Simulation summary

DFT (PBEsol) gives a (110) film of V2MoPd (about 11 Å thick) a lattice parameter along the a axis of 4.335 Å, a lattice constant b of 5.965 Å, a mean nearest-neighbour distance of 2.527 Å and a thickness d from the bottommost to the topmost atom of 8.549 Å.
DFT (r2SCAN) gives a P-on-N substitution in AgZrHf2N in P2/m (1 in every 6 substituted) a lattice parameter along the a axis of 4.523 Å, a lattice constant b of 4.432 Å, a unit cell dimension c of 4.495 Å, an average of the 6 shortest interatomic distances from the doping site of 2.401 Å and a relative change in mean atomic volume of 4.027 %.
DFT (r2SCAN) gives a Mg-on-Al substitution in FeSi-type AlPt (x_Mg = 12.5%) a lattice parameter along the a axis of 4.898 Å, an average of the 7 shortest interatomic distances from the doping site of 2.675 Å and a relative change in mean atomic volume of 1.216 %.
DFT (r2SCAN) gives a Ga-on-Pt substitution (next to 1 Au and 11 Pt) in AuPt8 in I4/mmm (1 in every 24 substituted) a lattice parameter along the a axis of 8.378 Å, a unit cell dimension c of 3.968 Å, an average of the 12 shortest interatomic distances from the doping site of 2.762 Å and a relative change in mean atomic volume of -0.299 %.
hybrid DFT (HSE06) predicts that a N-on-O substitution in AlLuB2O6 in R-3 (1 in every 24 substituted) has a lattice parameter along the a axis of 4.674 Å, a unit cell dimension c of 15.15 Å, an average distance from the dopant site to its nearest neighbor of 1.437 Å and a relative change in mean atomic volume of 0.644 %.
DFT (r2SCAN) gives a Ge-on-Si substitution in RuTiSi in Pnma (1 in every 8 substituted) a lattice parameter along the a axis of 6.123 Å, a lattice constant b of 3.981 Å, a unit cell dimension c of 7.141 Å, an average of the 9 shortest interatomic distances from the doping site of 2.621 Å and a relative change in mean atomic volume of 0.605 %.
DFT (r2SCAN) predicts that Pd14TiMg in P4/mmm has a lattice parameter along the a axis of 5.535 Å and a unit cell dimension c of 7.829 Å.
DFT (r2SCAN) gives a Cd-on-Ga substitution in Ga6PdPtBa2 in R-3m (1 in every 18 substituted) a lattice parameter along the a axis of 6.610 Å, a unit cell dimension c of 17.98 Å, an average of the 6 shortest interatomic distances from the doping site of 2.839 Å and a relative change in mean atomic volume of 1.190 %.
DFT (r2SCAN) predicts that a Be-on-Sn substitution in columbite-type tin dioxide (1 in every 8 substituted) has a lattice parameter along the a axis of 4.605 Å, a lattice constant b of 5.864 Å, a unit cell dimension c of 5.204 Å, an average of the 6 shortest interatomic distances from the doping site of 2.144 Å and a relative change in mean atomic volume of -1.411 %.
DFT (r2SCAN) predicts that an Au-on-Mo substitution in A15 Mo3Ge in Pm-3n (1 in every 24 substituted) has a lattice parameter along the a axis of 4.948 Å, an average of the 14 shortest interatomic distances from the doping site of 2.906 Å and a relative change in mean atomic volume of 0.814 %.
DFT (r2SCAN) predicts that a Cr-on-Li substitution (site 1 of 2) in hexagonal lithium peroxide (1 in every 36 substituted) has a lattice parameter along the a axis of 3.092 Å, a unit cell dimension c of 7.712 Å, an average of the 6 shortest interatomic distances from the doping site of 1.940 Å and a relative change in mean atomic volume of 0.251 %.
DFT (PBEsol) predicts that W substituting for Mn in Ta2MnSe4 in P-1 (1 in 4) has a lattice parameter along the a axis of 3.392 Å, a lattice constant b of 6.280 Å, a unit cell dimension c of 7.073 Å, an average of the 6 shortest interatomic distances from the doping site of 2.575 Å and a relative change in mean atomic volume of -0.970 %.
DFT (r2SCAN) predicts that PbTi3 in Cmcm has a lattice parameter along the a axis of 5.800 Å, a lattice constant b of 10.60 Å, a unit cell dimension c of 4.785 Å, a mass density of 7.922 g/cc, a mean nearest-neighbour distance of 2.826 Å and an average distance between Pb and its 12 nearest neighbours of 2.980 Å.
DFT (r2SCAN) gives Pd12Ti3Zr in P4/mmm a lattice parameter along the a axis of 3.923 Å and a unit cell dimension c of 15.66 Å.
DFT (r2SCAN) gives a Tl-on-Ga substitution in chalcopyrite copper gallium diselenide (x_Tl = 25%) a lattice parameter along the a axis of 5.673 Å, a unit cell dimension c of 11.31 Å, an average of the 4 shortest interatomic distances from the doping site of 2.665 Å and a relative change in mean atomic volume of 4.323 %.
DFT (r2SCAN) gives a Ca-on-Sb substitution (6-fold site) in Sb4Te3 in R-3m (1 in every 16 substituted) a lattice parameter along the a axis of 4.312 Å, an average of the 6 shortest interatomic distances from the doping site of 3.138 Å and a relative change in mean atomic volume of -0.300 %.
DFT (r2SCAN) gives MnCu2GeSe4 in Pmn21 a lattice parameter along the a axis of 7.982 Å, a lattice constant b of 6.834 Å and a unit cell dimension c of 6.550 Å. In experiments on MnCu2GeSe4 (Pmn21), a = 7.996 Å (on the paper's own axes).
DFT (r2SCAN) predicts that Au substituting for Cu in SrCuGe in P213 (1 in 8) has a lattice parameter along the a axis of 6.555 Å, an average of the 3 shortest interatomic distances from the doping site of 2.506 Å and a relative change in mean atomic volume of 1.408 %.
DFT (r2SCAN) predicts that a vanadium-on-Nb substitution in Co9WNbTa in C2 (1 in every 4 substituted) has a lattice parameter along the a axis of 5.056 Å, a lattice constant b of 15.18 Å, a unit cell dimension c of 3.576 Å, an average of the 12 shortest interatomic distances from the doping site of 2.491 Å and a relative change in mean atomic volume of -0.812 %.
r2SCAN+D3(BJ) predicts that a Cd-on-Se substitution (site 2 of 3) in hafnium triselenide (HfSe3) in P21/m (1 in every 24 substituted) has a lattice parameter along the a axis of 5.278 Å, a lattice constant b of 3.729 Å, a unit cell dimension c of 9.548 Å, an average distance from the dopant site to its nearest neighbor of 2.560 Å and a relative change in mean atomic volume of -0.689 %.
DFT (r2SCAN) gives an Al-on-Zn substitution in ZnBa2Si3 in Fmmm (1 in every 4 substituted) a lattice parameter along the a axis of 8.357 Å, a lattice constant b of 10.29 Å, a unit cell dimension c of 14.48 Å, an average of the 3 shortest interatomic distances from the doping site of 2.467 Å and a relative change in mean atomic volume of 0.411 %.
DFT (r2SCAN) gives Pd2Ti in I4/mmm a lattice parameter along the a axis of 3.251 Å and a unit cell dimension c of 8.675 Å. Experimentally, it has a = 3.24, c = 8.48 Å (MoSi2 type).
DFT (r2SCAN) gives a free-standing 2D crystal of InGeS3 a lattice parameter along the a axis of 6.323 Å and a thickness d from the bottommost to the topmost atom of 3.374 Å.
DFT (r2SCAN) predicts that a P-on-Ge substitution in thortveitite-type indium germanate in C2/m (1 in every 8 substituted) has a lattice parameter along the a axis of 6.715 Å, a lattice constant b of 8.856 Å, a unit cell dimension c of 4.906 Å, an average of the 4 shortest interatomic distances from the doping site of 1.547 Å and a relative change in mean atomic volume of -0.216 %.
DFT (r2SCAN) gives V2CaO5 in P21/m a lattice parameter along the a axis of 4.928 Å, a lattice constant b of 3.571 Å and a unit cell dimension c of 11.32 Å.
DFT (r2SCAN) gives Mn substituting for Cu (5-fold site) in Sr2AgCu3P4 in C222 (1 in 9) a lattice parameter along the a axis of 5.984 Å, a lattice constant b of 6.003 Å, a unit cell dimension c of 9.794 Å, an average of the 5 shortest interatomic distances from the doping site of 2.236 Å and a relative change in mean atomic volume of -0.282 %.
DFT (r2SCAN) predicts that a B-on-Zn substitution in ZnCu2GeTe4 in I-4 (1 in every 5 substituted) has a lattice parameter along the a axis of 5.997 Å, a unit cell dimension c of 11.94 Å, an average of the 4 shortest interatomic distances from the doping site of 2.339 Å and a relative change in mean atomic volume of -1.328 %.
r2SCAN+D3(BJ) predicts that a B-on-Ga substitution in β-gallium selenide in P63/mmc (1 in every 16 substituted) has a lattice parameter along the a axis of 3.725 Å, a unit cell dimension c of 16.01 Å, an average of the 4 shortest interatomic distances from the doping site of 2.148 Å and a relative change in mean atomic volume of -2.198 %.
DFT (r2SCAN) gives Al4B3P3As4 in R3m a lattice parameter along the a axis of 3.674 Å and a unit cell dimension c of 64.67 Å.
DFT (PBEsol) gives a Cu-on-Ag substitution (site 2 of 2) in CdAgKSe2 in P-1 (1 in every 6 substituted) a lattice parameter along the a axis of 5.577 Å, a lattice constant b of 7.088 Å, a unit cell dimension c of 7.286 Å, an average of the 2 shortest interatomic distances from the doping site of 2.232 Å and a relative change in mean atomic volume of -0.796 %.
DFT (PBEsol) predicts that a film with its surfaces parallel to the (100) planes of Al7Mg2Ca3 (film thickness ~14 Å, plane indexed on the ordered lattice) has a lattice parameter along the a axis of 5.672 Å, a lattice constant b of 9.665 Å and a mean nearest-neighbour distance of 2.888 Å.
hybrid DFT (HSE06) predicts that TiMg2SiN4 in Pmn21 has a lattice parameter along the a axis of 6.364 Å, a lattice constant b of 5.683 Å, a unit cell dimension c of 5.044 Å, a mass density of 3.288 g/cc, a mean nearest-neighbour distance of 1.840 Å and an average distance between Si and its 4 nearest neighbours of 1.758 Å.